Se [C2/m, No. 12]
functional: LDA
atomic volume: 22.5 Å³/atom
experimental value: Se (P21/c): volume = 29.25 Å³/atom (150 K, diffraction)

PdNiSi₂ (palladium nickel silicide) [Pmn2₁, No. 31], -2.4% axial strain in the [010] direction
functional: PBEsol
atomic volume: 13.1 Å³/atom